Cd3F2Br4 [I4/mmm, No. 139] / HSE06 / computed band gap: 3.17 eV
tetragonal hafnium(II) hydride, neutral point defect V_{H}, 48-atom host supercell / r2SCAN / mean outward shift of the defect site's first shell of neighbours: -0.034 Å / largest shift of a host atom: 0.050 Å
epsilon-indium(II) selenide / HSE06@PBE / computed band gap: 0.87 eV; vs observed: band gap = 1.31 eV (4 K, near-band-edge photoluminescence peak)
alpha-cristobalite silicon dioxide [P4_12_12, No. 92], (001) slab, film 8.8 angstroms in thickness / HSE06 / computed band gap: 5.31 eV; vs observed: bulk SiO2 (hexagonal, P3121): band gap = 8.9 eV (direct)